Computed values

| compound | space group | system | theory | remark | result | measured |
|---|---|---|---|---|---|---|
| S₃SeW₂ | P6̄m2 | P6̄m2 site ordering, fraction of unlike pairs = 15% | revPBE | doubtful: it includes the strain energy of another functional's geometry | energy relative to the P3m1 ordering 1.675 meV per atom | - |
| P₂PbSn | R3m | ε_biax = +3% in the (0001) plane | PBE+D3(BJ) | - | calculated energy gap 0.17 eV | - |
| In2Al2NAs3 | Pm | -1.2% uniaxial strain along [100] | WC | - | volume per atom 21.5 Å³ per atom | - |
| wurtzite ClLi | - | - | DFT (PBEsol) | - | minimum optical phonon frequency ω_min at the Γ point (imaginary modes negative) 71.33 cm-1 | - |
| orthorhombic PW | - | - | DFT (PBEsol) | - | mean density of states in a window of roughly ±0.2 eV centred on EF 0.398 states/eV per atom | - |
| O₇Pb₃PtZr | I4mm | - | r2SCAN meta-GGA | doubtful | mean density of states in a window of roughly ±0.4 eV centred on EF 0.089 states/eV per atom | - |
| CoCu₂Ni₄Pt | P3m1 | under 7.5 GPa | DFT (PBEsol) | - | magnetization M 0.52 Bohr magnetons per atom | - |
| BiInSb₄Te₉ | - | nanosheet, in-plane εxx = εyy = +0.8% | DFT (PBEsol) | - | hole effective mass (harmonic mean over directions) 0.396 m_0; E(ε) − E(0) 0.883 meV per atom; mean in-plane 2D stress (positive = tensile) 0.573 N/m | - |
| SSn | - | nanosheet, +1.6% uniaxial strain along the shortest lattice vector | PET-OMat-S (machine-learned potential) | - | minimum optical phonon frequency ω_min at the Γ point (imaginary modes negative) 48.80 cm-1 | - |
| BaCd₂P₂ | P3̄m1 | - | GLLB-SC | - | hole effective mass (harmonic mean over directions) 0.217 m_0 | - |
| AsGaInSb | Pmm2 | - | PET-OMAD-S (machine-learned potential) | - | formation energy per atom -0.14 eV atom⁻¹ | - |
| GeSi₄ | R3m | ε_biax = -1.5% in the (0001) plane | DFT (PBEsol) | - | volume per atom 20.0 Å³ per atom | - |
| GeHg₄Se₈Sn | C2 | +3.6% strain applied along the [010] axis | PET-OMAD-S (machine-learned potential) | - | volume per atom 27.2 Å³ per atom | - |
| PtS₃Se₃Sn₂ | Cm | ε_biax = +2.4% in the (001) plane | r2SCAN+rVV10 | - | lattice constant a 19.57 Å; b lattice parameter 3.792 Å; c 5.715 Å; mass density 5.995 g/cm^3; mean nearest-neighbour distance 2.544 Å; smallest first-neighbour distance of selenium 2.523 Å | - |
| NiAs-type PtSb | P63/mmc | - | DFT (PBEsol) | - | mass density 12.80 g/cm^3; mean nearest-neighbour distance 2.751 Å; lattice constant a 4.166 Å; c 5.470 Å; average Sb-site bond length (6 nearest neighbors) 2.767 Å | a = 4.13, c = 5.47 Å (NiAs type) |
| alpha-P₂Zn₃ | - | - | PET-OMat-S+D3(BJ) (machine-learned potential) | - | volume per atom 18.0 Å³ per atom | volume 18.59 Å³/atom (diffraction) |